DFT (r2SCAN) predicts that ScPt₂Zn intermetallic (I4/mmm) (uniaxial [100] strain of -2.25%) has a volume of 15.6 Å³ per atom.
DFT (r2SCAN) gives the hafnium zirconium tin selenide HfZrSn₂Se₈ (I4̄m2) a volume of 27.6 Å³ per atom.
PET-OMat-S (machine-learned potential) gives the potassium rubidium beryllium phosphide KRb₃BeP₂ (R3m) a volume of 35.9 Å³ per atom.
PET-MAD-S 1.6 (machine-learned potential) gives A15 V₃Ga (Pm3̄n) (+3% isotropic strain within the (001) plane) a volume of 13.9 Å³ per atom.
BEEF-vdW predicts that AgCu₅ intermetallic (P4/mmm) has a volume of 13.4 Å³ per atom.
DFT (PBEsol) gives CdSnAsSb (Cc) a volume of 30.9 Å³ per atom.
MACE-MPA-0+D3(BJ) (machine-learned potential) predicts that the tin oxide SnO₂ (Pnma) has a volume of 13.2 Å³ per atom. In the lab, SnO2 (P42/mnm) shows a volume of 11.92 Å³/atom (diffraction).
DFT (r2SCAN) predicts that NaCN (Pnma) has a volume of 26.3 Å³ per atom.
DFT-LDA gives D019 Fe3Ga (P63/mmc) (-0.8% uniaxial strain along [0001]) a volume of 10.9 Å³ per atom. Experimentally, unstrained Fe3Ga (Pm-3m) has a volume of 12.45 Å³/atom (diffraction).
AM05 predicts that Cs2PdI6 (Fm-3m) has a volume of 39.3 Å³ per atom.
hybrid DFT (HSE06) predicts that AlNbO4 (Cmmm) (+1% biaxial strain in the (100) plane) has a volume of 10.4 Å³ per atom.
DFT-LDA gives TaMoAsP (Imm2) a volume of 15.3 Å³ per atom.
BLYP+D3(BJ) predicts that ZnCdSSe (Cm) (+0.5% isotropic strain within the (001) plane) has a volume of 24.3 Å³ per atom.
MS-PBEl gives the lithium cadmium titanium oxide Li₂CdTiO₄ (I4̄) a volume of 12.6 Å³ per atom.
DFT-LDA predicts that the cobalt germanide Co₃Ge (Pm3̄m) (remark: doubtful) has a volume of 10.4 Å³ per atom.
BEEF-vdW gives CaCu₂Ga₃ intermetallic (P6/mmm) a volume of 17.6 Å³ per atom.
hybrid DFT (HSE06) gives the silver zinc gallium telluride AgZnGaTe₃ (P1) a volume of 30.3 Å³ per atom.
PBEsol+D3 gives the sodium mercury oxide Na₂HgO₂ (I4/mmm) (uniaxial [100] strain of -1.5%) a volume of 14.5 Å³ per atom. In the lab, unstrained Na2HgO2 (I4/mmm) shows a volume of 15.58 Å³/atom (diffraction).
TM predicts that HfTi2Zn (P4/mmm) has a volume of 17.0 Å³ per atom.
DFT-LDA gives TiS2 (P63mc) a volume of 17.7 Å³ per atom. When TiS2 (C2/m) is measured, the volume is 39.12 Å³/atom (diffraction).
DFT (r2SCAN) predicts that the gallium aluminum nitride GaAl₃N₄ (R3m) has a volume of 10.7 Å³ per atom.
r2SCAN+rVV10 gives the tin bismuth oxide SnBi₄O₇ (P3̄m1) a volume of 16.5 Å³ per atom.
hybrid DFT (HSE06) gives CrAl (Pm-3m) (remark: not the ground state) a volume of 14.2 Å³ per atom.
CAM-B3LYP predicts that Cu2CdGeS2Se2 (Fmm2) has a volume of 22.0 Å³ per atom.
DFT (PBEsol) predicts that InAlPAs (Pmm2) (-3.6% isotropic strain within the (010) plane) has a volume of 22.9 Å³ per atom.
HISS gives MgRuSn intermetallic (Pmmm) a volume of 19.9 Å³ per atom.
hybrid DFT (HSE06) predicts that the potassium calcium tin sulfide K₂CaSnS₄ (P2/m) has a volume of 25.2 Å³ per atom.
MS1 gives LaAg₃Ga intermetallic (I4mm) a volume of 21.5 Å³ per atom.
DFT (PBEsol) predicts that the indium aluminum antimonide InAlSb₂ (R3m) has a volume of 31.8 Å³ per atom.
hybrid DFT (HSE06) gives the lithium titanium carbide LiTi₂C (Cm) a volume of 15.1 Å³ per atom.
DFT (PBEsol) predicts that BaSr₅SSe₃Te₂ (Cm) (uniaxial [100] strain of -1.6%) has a volume of 31.8 Å³ per atom.
DFT-LDA gives BaCo2Sb2 (Fmmm) (remark: doubtful) a volume of 21.5 Å³ per atom.